Computed values

Compound & Symmetry & Theory & Result & experiment \\
\hline
NiAs-type manganese monoselenide & P63/mmc & r²SCAN+rVV10 & E_form -0.93 eV atom⁻¹ & MnSe (Fm-3m): formation enthalpy -156.5 kJ/mol (powder, 298 K, Knudsen effusion at 1414-1628 K) \\
rock-salt sodium bromide & - & r²SCAN0 & mean atomic volume 26.2 Å3/atom & volume 26.65 Å³/atom (305 K, diffraction) \\
caustic soda (NaOH) & P213 & DFT-PBE & magnetization M 0.00 Bohr magnetons per atom & - \\
Cu2KF6 & I41/amd & DFT (r2SCAN) & density 3.63 g/cm3; E_coh per atom 3.64 eV atom⁻¹; N(EF) 0.141 per eV per atom & - \\